At the GFN1-xTB (tight binding) level, ZrTi3O8 in C222 shows a volume per atom of 10.8 A^3/atom.

At the GGA-PBEsol level, K₂TaNbO₆ in Fm3̄m, No. 225 (at 2.5 GPa) shows a volume per atom of 12.5 A^3/atom.

At the GGA-PBE level, InLiSe in P4/mmm shows a volume per atom of 25.9 A^3/atom.

According to EAM (force field), Fe₂CoPt in Pmm2, No. 25 (-0.8% biaxial strain in the (001) plane) (remark: doubtful: it relaxed to a cell whose proportions differ from the given one's by over 8%) has a volume per atom of 11.6 A^3/atom.

According to PET-OMat-S (machine-learned potential), YInN₂ in C2/m, No. 12 (R-3m order) has a volume per atom of 13.8 A^3/atom.

According to BLYP+D3(BJ), Ga5AlN6 in Cm (at 5 GPa) has a volume per atom of 11.2 A^3/atom.

According to PET-OMat-S (machine-learned potential), Pb₃Ge₂Si in P3m1, No. 156 (at 1 GPa) has a volume per atom of 31.9 A^3/atom.

At the GGA-PBE level, CrFeO₃ in R32, No. 155 shows a volume per atom of 9.9 A^3/atom.

At the PET-OMat-S+D3(BJ) (machine-learned potential) level, Zn2Ga3AlO8 in R-3m shows a volume per atom of 10.4 A^3/atom.

At the GGA-PBE level, TiCo₂Al in P4/mmm, No. 123 shows a volume per atom of 12.4 A^3/atom.

At the BLYP+D3(BJ) level, Ag3PS4 in I-42m shows a volume per atom of 21.7 A^3/atom. Experimentally, Ag3PS4 (Pmn21) has a volume of 21.32 Å³/atom (diffraction).

According to r²SCAN, HfMoCN in P3m1, No. 156 (-3.6% biaxial strain in the (0001) plane) has a volume per atom of 11.1 A^3/atom.

At the GGA-PBEsol level, Mg₃Cu₂O₅ in I4/mmm, No. 139 shows a volume per atom of 9.3 A^3/atom.

According to CHGNet 0.3.0 (machine-learned potential), Fe₂PBi in P6̄m2, No. 187 (at 7.5 GPa) has a volume per atom of 14.9 A^3/atom.

According to PET-OMAD-S (machine-learned potential), Zn₂AgBiO₄ in Pmc2₁, No. 26 (+1.5% biaxial strain in the (001) plane) has a volume per atom of 13.7 A^3/atom.

According to DFT-LDA, Si₃C₂Ge in I4̄m2, No. 119 (-4.5% biaxial strain in the (001) plane) has a volume per atom of 12.4 A^3/atom.

According to GGA-PBE, GaAlP2 in Pmc21 (-1.2% uniaxial strain along [001]) has a volume per atom of 20.7 A^3/atom.

At the GGA-PBEsol level, Pb2CuWO6 in I4/m (+3% uniaxial strain along [001]) shows a volume per atom of 12.8 A^3/atom.

According to GGA-PBEsol, Pb₂HfTiO₆ in Imm2, No. 44 has a volume per atom of 13.1 A^3/atom.

At the GFN1-xTB (tight binding) level, Sn2GeSi in P-4m2 (-0.5% biaxial strain in the (001) plane) shows a volume per atom of 27.8 A^3/atom.

According to PET-OMat-S (machine-learned potential), CuZr in Pm-3m (-1.5% biaxial strain in the (111) plane) has a volume per atom of 17.1 A^3/atom.

At the Tersoff (force field) level, GeSi₃ in R3m, No. 160 (at 1 GPa) shows a volume per atom of 20.4 A^3/atom.

According to GGA-PBEsol, SnGeSi2O8 in Cmm2 (-3% biaxial strain in the (001) plane) has a volume per atom of 8.9 A^3/atom.

According to GGA-PBE, YCo₅ in P6/mmm, No. 191 has a volume per atom of 13.7 A^3/atom. Measurements on it find a volume of 14.06 Å³/atom (diffraction).